Computed values

HgCd4O5 [C2/m]
functional: DFT-r2SCAN
cell volume per atom: 13 Å³/atom

Tm2MgSe4 [Fd-3m]
functional: r2SCAN+rVV10
cell volume per atom: 27 Å³/atom

C2H6N4NaO4P [C2/c]
functional: r2SCAN+rVV10
cell volume per atom: 9 Å³/atom

BaCo2(PO4)2 [P-3]
functional: r2SCAN+U
cell volume per atom: 15 Å³/atom
expt.: volume 15.01 Å³/atom (diffraction)

zirconium palladium silicide (ZrPd3Si3) [Cmcm]
functional: DFT-r2SCAN
cell volume per atom: 15 Å³/atom
expt.: volume 14.91 Å³/atom (295 K, diffraction)

tin oxide (Sn2O3) [C2/m]
functional: r2SCAN+rVV10
cell volume per atom: 16 Å³/atom

LaAgP4O12 [P21/c]
functional: DFT-r2SCAN
cell volume per atom: 14 Å³/atom
expt.: volume 13.50 Å³/atom (diffraction)

InAsO3 [R3m]
functional: DFT-r2SCAN
cell volume per atom: 16 Å³/atom

Cu2GeS3 [Cmc21]
functional: DFT-r2SCAN
cell volume per atom: 18 Å³/atom

manganese tantalum niobium oxide (MnTaNbO6) [P4_2nm]
functional: r2SCAN+U
cell volume per atom: 12 Å³/atom

Ca3Zr2O7 [Cmcm]
functional: DFT-r2SCAN
cell volume per atom: 14 Å³/atom

Ga4SiO8 [C2/m]
functional: DFT-r2SCAN
cell volume per atom: 10 Å³/atom

indium gallium nitride (InGa2N3) [Cc]
functional: DFT-r2SCAN
cell volume per atom: 13 Å³/atom

zirconium zinc nitride (Zr2ZnN) [Cmcm]
functional: DFT-r2SCAN
cell volume per atom: 16 Å³/atom

BaGeF6 [R-3m]
functional: DFT-r2SCAN
cell volume per atom: 14 Å³/atom
expt.: volume 13.63 Å³/atom (diffraction)

nickel indium tantalum oxide (Ni2InTaO6) [R3]
functional: r2SCAN+U
cell volume per atom: 11 Å³/atom

Ca10P6O24Se [P-3]
functional: DFT-r2SCAN
cell volume per atom: 13 Å³/atom
expt.: volume 13.04 Å³/atom (diffraction)

holmium iridium germanide (HoIrGe2) [Immm]
functional: DFT-r2SCAN
cell volume per atom: 19 Å³/atom
expt.: volume 18.65 Å³/atom (diffraction)

calcium bismuth selenide (CaBi2Se4) [R-3m]
functional: r2SCAN+rVV10
cell volume per atom: 28 Å³/atom

samarium platinum phosphide (SmPtP) [P-6m2]
functional: DFT-r2SCAN
cell volume per atom: 20 Å³/atom

potassium cobalt oxide (K3CoO2) [Pnma]
functional: DFT-r2SCAN
cell volume per atom: 21 Å³/atom

indium gallium telluride (In3GaTe4) [I-42m]
functional: r2SCAN+rVV10
cell volume per atom: 31 Å³/atom

barium palladium oxide (BaPd2O3) [I4_1/amd]
functional: DFT-r2SCAN
cell volume per atom: 16 Å³/atom

Ba2CaCuCr2F14 [C2/c]
functional: r2SCAN+U
cell volume per atom: 14 Å³/atom
expt.: volume 13.40 Å³/atom (diffraction)